DFT-PBE gives gamma-CuTi a formation enthalpy of -0.14 eV/atom. In the lab, it shows a formation enthalpy of -22.25 kJ/mol (calorimetry). vdW-DF-cx gives NiPdSn8 in C222, No. 21 a formation enthalpy of -0.18 eV/atom. DFT (LDA) predicts that PbSi4C4Sn in R3m (remark: doubtful: it includes the strain energy of another functional's geometry) has a formation enthalpy of -0.06 eV/atom. DFT-PBE gives MoN2Ru in P-3m1, No. 164 a formation enthalpy of 0.12 eV/atom. DFT-PBE gives S2SnTa in P6_3/mmc, No. 194 a formation enthalpy of -0.85 eV/atom. PET-OMat-S (machine-learned potential) gives Al2GaIn2N5 in R3m, No. 160 a formation enthalpy of -0.57 eV/atom. DFT-PBEsol gives SbSe10Ta3 in Pmm2, No. 25 a formation enthalpy of -0.23 eV/atom. MACE-MPA-0 (machine-learned potential) predicts that YCo4Si in P-6m2 has a formation enthalpy of -0.37 eV/atom. DFT-PBEsol gives GeMgSSe in R3m, No. 160 a formation enthalpy of -0.82 eV/atom. DFT-PBEsol gives CdSnO3 in Pnma (remark: doubtful: it includes the strain energy of another functional's geometry) a formation enthalpy of -1.48 eV/atom. optB88-vdW gives Bi3Ga2In in P3m1, No. 156 a formation enthalpy of 0.02 eV/atom. DFT-PBEsol predicts that O6Ru2SrTi in P4/mmm, No. 123 (remark: doubtful) has a formation enthalpy of -1.44 eV/atom. rev-vdW-DF2 gives Sn2S3Se in P3m1 a formation enthalpy of -0.20 eV/atom. DFT-r2SCAN predicts that pyrochlore Cd2O7Ru2 (remark: doubtful: it includes the strain energy of another functional's geometry) has a formation enthalpy of -1.18 eV/atom. rSCAN gives Mg3P2 in Pn-3m, No. 224 (remark: doubtful: it includes the strain energy of another functional's geometry) a formation enthalpy of -0.64 eV/atom. In the lab, Mg3P2 (Ia-3) shows a formation enthalpy of -464 kJ/mol, or -0.962 eV/atom (298 K). DFT-r2SCAN gives ordered Si0.5Ge0.5 in R-3m, No. 166 a formation enthalpy of 0.02 eV/atom.